Task: estimate the DFT (PBEsol) result for RbLaAu4O8 in I-4 (-1.2% biaxial strain in the (001) plane).
Answer: calculated direct band gap 1.605 eV

Task: estimate the DFT (LDA) result for ZnPb2 in I4/mcm.
Answer: DOS within ~0.2 eV of EF 0.408 states/eV per atom

Task: estimate the GLLB-SC result for SnSi2O6 in C222.
Answer: electron band mass 0.71 m0

Q: What does DFT (PBE) give for beta-Si3N4 in P6_3/m, #176 (-2% biaxial strain in the (10-10) plane)?
A: The electron band mass is 0.67 m0.
Measurements on Si3N4 (amorphous) find an electron mass of 0.5 m_e (film, approximate value).

Q: What does DFT (LDA) give for ordered WSe0.25Te1.75 in P3m1, #156?
A: The direction-averaged hole mass mh (harmonic mean) is 1.278 m0.

Task: estimate the PBE+D3(BJ) result for SnGe2SiO8 in C2/m, #12 (+1% uniaxial strain along [001], other dimensions held).
Answer: direction-averaged hole mass mh (harmonic mean) 1.475 m0

Q: What does DFT (PBE) give for RuNi2Co3 in P3m1, #156 (on the lattice of RuRh2Co3)?
A: The total magnetic moment per atom is 0.98 μ_B/atom.

Q: What does hybrid DFT (HSE06) give for Pb3HfTi2O9 in P4mm?
A: The calculated band gap is 3.07 eV.

Q: What does SCAN give for PbSi5Ge6 in P3m1, #156?
A: The DOS within ~0.4 eV of EF is 0.115 states/eV per atom.

Task: estimate the DFT (PBE) result for Ta2S5 in C2/m.
Answer: mean atomic volume 31.1 Å3/atom

Task: estimate the GFN1-xTB (tight binding) result for Ru6Ir in P-3m1 (+1.6% biaxial strain in the (10-10) plane).
Answer: mean atomic volume 14.6 Å3/atom

Q: What does MACE-MPA-0 (machine-learned potential) give for CoAu2Ag in Pmm2, #25?
A: The lowest zone-center optical phonon frequency (negative if imaginary) is 50.36 cm⁻¹.

Q: What does DFT (PBE) give for ordered EuGa0.5Al1.5 in R-3m, #166 (-0.75% biaxial strain in the (0001) plane)?
A: The largest local magnetic moment (spin contribution) is 6.709 μB.

Task: estimate the DFT (PBE) result for Ta2O5 in Pmmn, #59 (-0.75% uniaxial strain along [010]).
Answer: a-axis lattice constant 3.884 Å, unit cell dimension b 13.03 Å, unit-cell edge length c 3.911 Å, ρ_calc 7.416 g/cm3, mean distance to the closest neighbouring atom 1.918 Å and shortest center-to-vertex distance in the Ta coordination polyhedron 1.875 Å
As measured, unstrained Ta2O5 (phase not stated) has a density of 8.2 g/cm³ (printed as specific gravity).

Task: estimate the DFT (PBE) result for an isolated sheet of Ca2ZnCl6.
Answer: VBM depth below vacuum 7.88 eV

Q: What does DFT (PBEsol) give for ordered Sc0.5Ga0.5N in R-3m, #166?
A: The ρ_calc is 5.770 g/cm3, the mean distance to the closest neighbouring atom is 2.162 Å, the a-axis lattice constant is 3.105 Å, the unit-cell edge length c is 14.75 Å and the average of the 6 shortest interatomic distances from the Ga site is 2.149 Å.

Q: What does HSE06@PBE give for cubic Ca3PCl3?
A: The calculated direct band gap is 2.866 eV.

Task: estimate the LAK result for a sheet of GeSSe (+2% biaxial strain in its plane) (remark: doubtful: it includes the strain energy of another functional's geometry).
Answer: energy relative to the unstrained structure 3.742 meV per atom

Q: What does r2SCAN+D3(BJ) give for InBSb2 in R3m, #160?
A: The DOS within ~0.2 eV of EF is 0.144 states/eV per atom.

Q: What does DFT (PBE) give for SrAl6HfO12 in C2, #5 (+1.5% biaxial strain in the (001) plane)?
A: The a-axis lattice constant is 10.52 Å, the unit cell dimension b is 9.269 Å, the unit-cell edge length c is 5.892 Å, the ρ_calc is 3.943 g/cm3, the mean distance to the closest neighbouring atom is 1.813 Å and the shortest center-to-vertex distance in the O coordination polyhedron is 1.706 Å.

Task: estimate the MACE-MPA-0 (machine-learned potential) result for ZrTiO4 in P2/c (+1% biaxial strain in the (010) plane).
Answer: mean atomic volume 13.5 Å3/atom

Task: estimate the revPBE result for ScInAl2O6 in P-3m1, #164.
Answer: direction-averaged hole mass mh (harmonic mean) 1.637 m0

Task: estimate the DFT (r2SCAN) result for Ti in P6/mmm, #191 (+1% biaxial strain in the (10-10) plane).
Answer: mean atomic volume 17.2 Å3/atom
Experiment gives unstrained Ti (P63/mmc) a volume of 17.66 Å³/atom (diffraction).

Task: estimate the DFT (PBEsol) result for ordered Ge0.25Si0.75O2 in P2/m, #10 (+3% biaxial strain in the (001) plane, other dimensions held).
Answer: mean distance to the closest neighbouring atom 1.829 Å, shortest center-to-vertex distance in the Ge coordination polyhedron 1.877 Å and first-shell Ge bond distance (max.) 1.970 Å